Computed values

HfMoSi4(101) surface (P4/mmm, No. 123), 12.0 Å thick film by WC -> density of states within about 0.2 eV of the Fermi level 0.464 states/eV per atom
CsY2F7 (Cmmm, No. 65), neutral point defect V_F (site 1 of 3), 40-atom simulation cell by DFT-HSE06 -> calculated widest gap near the Fermi level 6.444 eV, calculated gap between filled and empty levels 1.415 eV, net spin moment of the cell 1 μB, largest spin moment on one atom 0.053 μB
MgZn6S7 (R3m, No. 160), point defect As_S (site 7 of 7), on 1 of 21 sublattice sites by DFT-HSE06 (remark: doubtful: it includes the strain energy of another functional's geometry) -> substitution energy 3.44 eV
Y3Au2Al3 (P31m), Cd substituting for Au, 1 in 6 by OFR2 (remark: doubtful: it includes the strain energy of another functional's geometry) -> substitution energy 1.41 eV
Sc3BiTe2 (Immm), (001) surface, 18.6 Å film by DFT (LDA) -> density of states within about 0.2 eV of the Fermi level 0.807 states/eV per atom
Fe5Al (C2/m, No. 12), point defect Ni_Fe (next to 8 Fe), on 1 of 20 sublattice sites by MACE-MPA-0 (machine-learned potential) -> substitution energy 0.30 eV
Sc5Pd4Ge6 (C2/m, No. 12), neutral point defect V_Pd, 30-atom simulation cell by DFT-r2SCAN -> density of states within about 0.4 eV of the Fermi level 0.324 states/eV per atom
IrCoGa2 (Fm-3m, No. 225), neutral point defect Ir_Ga, 32-atom simulation cell by DFT-PBEsol (remark: doubtful) -> net spin moment of the cell 3.793 μB
MgPo (F-43m, No. 216) by DFT-r2SCAN -> longitudinal speed of sound in a polycrystal 3.007 km/s, transverse speed of sound in a polycrystal 1.477 km/s, elastic Debye temperature 148.4 K
NbMnPd2 (P4/mmm, No. 123), point defect Mo_Nb, on 1 of 8 sublattice sites by r²SCAN+rVV10 (remark: doubtful) -> density of states within about 0.4 eV of the Fermi level 0.450 states/eV per atom, spin polarisation near the Fermi level -76.40 %, net spin moment of the cell 13.88 μB, largest spin moment on one atom 3.534 μB
Fe4ZnGa(110) surface (C2/m, No. 12), 7.0 Å thick film by HISS (remark: doubtful: it includes the strain energy of another functional's geometry) -> surface energy 1.11 J/m²
CsZnAs (P63/mmc, No. 194), neutral point defect Zn_As, 24-atom simulation cell by DFT-r2SCAN -> mean outward shift of the defect site's first shell of neighbours 0.037 Å, largest shift of a host atom 0.039 Å
alpha-Sn (Fd-3m, No. 227) by PBEsol+D3(BJ) -> calculated band gap 0.00 eV; vs measured: band gap = 0 eV (at an unstated temperature)
Ca2Ti3O8(110) surface (C2/m, No. 12), 10.4 Å thick film by SevenNet-l3i5+D3(BJ) (machine-learned potential) -> surface energy 1.11 J/m²
CoAl7 (P2/m), Ge substituting for Al (site 2 of 5), 7.14% Ge by DFT (LDA) -> density of states within about 0.4 eV of the Fermi level 0.444 states/eV per atom
In2Al3PAs4 (I-4m2, No. 119), neutral point defect V_Al (next to 2 As and 2 P), 30-atom simulation cell by DFT-PBEsol -> calculated widest gap near the Fermi level 0.699 eV, calculated gap between filled and empty levels 0.000 eV